Calculated properties

Within r²SCAN+rVV10, C2H5AgN2O5 (P2_1/c, No. 14) is found to have a volume of 9.1 Å³/atom. As measured, it has a volume of 9.66 Å³/atom (293 K, diffraction).
Within r²SCAN+U, CaLaPuO6 (P-31c, No. 163) is found to have a mean Bader basin volume (Ca) of 11.9 Å³, a mean Bader basin volume (La) of 19.9 Å³, a mean Bader basin volume (Pu) of 13.0 Å³ and a mean Bader basin volume (O) of 15.9 Å³.
KReCl6 (F-43m) was studied in r²SCAN+rVV10, where its electrons per atom (filled shells, K 3p) equals 6.0, its band centre from the Fermi level (filled shells, K 3p) equals -12.59 eV, its electrons per atom (filled shells, Re 5d) equals 4.8, its band centre from the Fermi level (filled shells, Re 5d) equals -3.87 eV, its electrons per atom (filled shells, Cl 3p) equals 5.3 and its band centre from the Fermi level (filled shells, Cl 3p) equals -2.78 eV.
Within HSE, K2Ag2SiS4 (Fddd, No. 70) is found to have a calculated band gap of 3.32 eV.
Within r²SCAN, YScIn (I4mm, No. 107) is found to have a field gradient Vzz (Y) of -0.58 ×10²¹ V/m², a field gradient's asymmetry (Y) of 0.00, a field gradient Vzz (Sc) of 0.37 ×10²¹ V/m², a field gradient's asymmetry (Sc) of 0.00, a quadrupole coupling size (Sc) of 1.99 MHz and a highest NQR line (Sc) of 0.426 MHz.
Nb3W4Cr (P4/mmm, No. 123) was studied in r²SCAN, where its states at the Fermi level per eV per atom of its element (Nb 4d) equals 0.35, its states at the Fermi level per eV per atom of its element (W 5d) equals 0.39 and its states at the Fermi level per eV per atom of its element (Cr 3d) equals 0.40.
Within r²SCAN, Hf6CuTe2 (P-62m, No. 189) is found to have a colour CIELAB (L*) of 76, a colour CIELAB (a*) of 1, a colour CIELAB (b*) of 1 and a colour CIELAB (C*) of 1.
Within r²SCAN+rVV10, ReBr5 (P-1, No. 2) is found to have a mean Bader charge (Re) of 1.53 e and a mean Bader charge (Br) of -0.31 e.
Within r²SCAN, La2Rh4ZnGa3 (P-4m2, No. 115) is found to have an absorption of a small sphere in water (400 to 700 nm) of 16 μm²/μm³ and an absorption of a small sphere in water (700 to 1350 nm) of 5.0 μm²/μm³.
Cs2LaBiSe4 (P2/m) was studied in r²SCAN with spin–orbit coupling, where its valence spin splitting equals 0.00 meV, its valence spin splitting coefficient α equals 0.00 eV Å, its conduction spin splitting equals 0.00 meV and its conduction spin splitting coefficient α equals 0.00 eV Å.
Ca2Ag3RuO6 (C2/m, No. 12) was studied in HSE, where its calculated least direct gap equals 1.94 eV.
Sr3SbSe4 (I4/mmm) was studied in r²SCAN+rVV10, where its nearest neighbours (Sb–Se) equals 2.97 Å and its nearest neighbours (Sr–Se) equals 3.06 Å.
Within r²SCAN, NaYb(CO3)F2 (Pnma) is found to have a hole mass (along a) of 5.5 m_e.
Within r²SCAN, WFe2Pt (P4/mmm, No. 123) is found to have an electrons per atom (filled shells, W 5d) of 5.1, a band centre from the Fermi level (filled shells, W 5d) of -3.13 eV, an electrons per atom (filled shells, Fe 3d) of 6.7, a band centre from the Fermi level (filled shells, Fe 3d) of -2.81 eV, an electrons per atom (filled shells, Pt 5d) of 8.8 and a band centre from the Fermi level (filled shells, Pt 5d) of -4.66 eV.
CsCuH2F8 (C2/m, No. 12) was studied in r²SCAN, where its electron density of states mass equals 8.7 m_e, its effective density of conduction states at 300 K equals 6.4e+20 per cm³, its distance to the next conduction band equals 0.12 eV, its hole mass equals 8.5 m_e, its hole density of states mass equals 13 m_e and its effective density of valence states at 300 K equals 1.2e+21 per cm³.
Within r²SCAN+U, LiGaUBr6 (P-31c) is found to have a field gradient Vzz (Li) of 0.015 ×10²¹ V/m², a field gradient's asymmetry (Li) of 0.58, a quadrupole coupling size (Li) of 0.015 MHz, a highest NQR line (Li) of 0.008 MHz, a field gradient Vzz (Ga) of -0.64 ×10²¹ V/m² and a field gradient's asymmetry (Ga) of 0.35.
Within r²SCAN+rVV10, C12H16N6O2 (C2/c, No. 15) is found to have an electrons per atom (filled shells, N 2p) of 3.7 and a band centre from the valence band top (filled shells, N 2p) of -4.63 eV.
C8H24FeGe4N2S10 (I-4, No. 82) was studied in r²SCAN+rVV10, where its distance to the next valence band of its spin equals 0.82 eV.
Within r²SCAN, Cu2AgAu2 (P4/mbm, No. 127) is found to have a nearest neighbours (Cu–Cu) of 2.52 Å, a nearest neighbours (Cu–Au) of 2.57 Å and a nearest neighbours (Ag–Ag) of 2.86 Å.
SrCuF4 (I4_1/a, No. 88) was studied in r²SCAN shifted to the HSE06 gap, where its refractive index at long wavelengths equals 1.47, its electronic permittivity equals 2.15, its refractive index at 589 nm equals 1.47, its birefringence at long wavelengths equals 0.040, its birefringence at 589 nm equals 0.043 and its Abbe number equals 83.
ScPd2InGa2 (P-3m1) was studied in r²SCAN, where its states at the Fermi level equals 0.47 per eV per atom.
Within r²SCAN+U, V2(PO4)3 (P2_1/c, No. 14) is found to have a hole mass (at 2° from the normal to the bc plane) of 3.1 m_e, a hole mass (along b) of 5.1 m_e and a hole mass (at 2° from c) of 7.8 m_e.
Cs3TlIn2Br6 (C2/m, No. 12) was studied in r²SCAN+rVV10 shifted to the HSE06 gap, where its refractive index at long wavelengths equals 1.90, its electronic permittivity equals 3.62, its refractive index at 589 nm equals 1.97, its birefringence at long wavelengths equals 0.023, its birefringence at 589 nm equals 0.023 and its Abbe number equals 17.
KHSO5·H2O (C2/c, No. 15) was studied in r²SCAN+rVV10, where its electrons per atom (filled shells, K 3p) equals 6.0, its band centre from the valence band top (filled shells, K 3p) equals -10.41 eV, its electrons per atom (filled shells, H 1s) equals 0.3, its band centre from the valence band top (filled shells, H 1s) equals -6.22 eV, its electrons per atom (filled shells, S 3p) equals 1.3 and its band centre from the valence band top (filled shells, S 3p) equals -5.68 eV.
KBaPaO4 (I4mm, No. 107) was studied in r²SCAN shifted to the HSE06 gap with spin–orbit coupling, where its refractive index at 589 nm (across c) equals 1.84 and its refractive index at 589 nm (along c) equals 1.91.
Within r²SCAN, Li2Cu2ZrSe4 (C2/m, No. 12) is found to have a nearest neighbours (Cu–Se) of 2.39 Å, a nearest neighbours (Li–Se) of 2.65 Å and a nearest neighbours (Zr–Se) of 2.70 Å.
Ba2Mg12Ge7 (P-3, No. 147) was studied in r²SCAN, where its distance to the next valence band equals 0.05 eV.
Within r²SCAN+U, NpSnBr6 (P-31c, No. 163) is found to have a nearest neighbours (Np–Br) of 2.78 Å and a nearest neighbours (Sn–Br) of 2.97 Å.
Within r²SCAN, RuPd4Pt15 (P4/mmm, No. 123) is found to have a mean Bader basin volume (Ru) of 13.0 Å³, a mean Bader basin volume (Pd) of 13.5 Å³ and a mean Bader basin volume (Pt) of 15.7 Å³.
Within r²SCAN+U, K2CaNiF6 (Fm-3m, No. 225) is found to have an energy above hull of 21 meV/atom and a density of 3.25 g/cm³.
Within r²SCAN, In2HfO5 (Pnma, No. 62) is found to have a hole mass (along a) of 2.2 m_e, a hole mass (along b) of 4.9 m_e and a hole mass (along c) of 18 m_e.
CaLa3Rh8 (R3m) was studied in r²SCAN, where its resistivity times mean free path along worst axis equals 18.0 ×10⁻¹⁶ Ω m².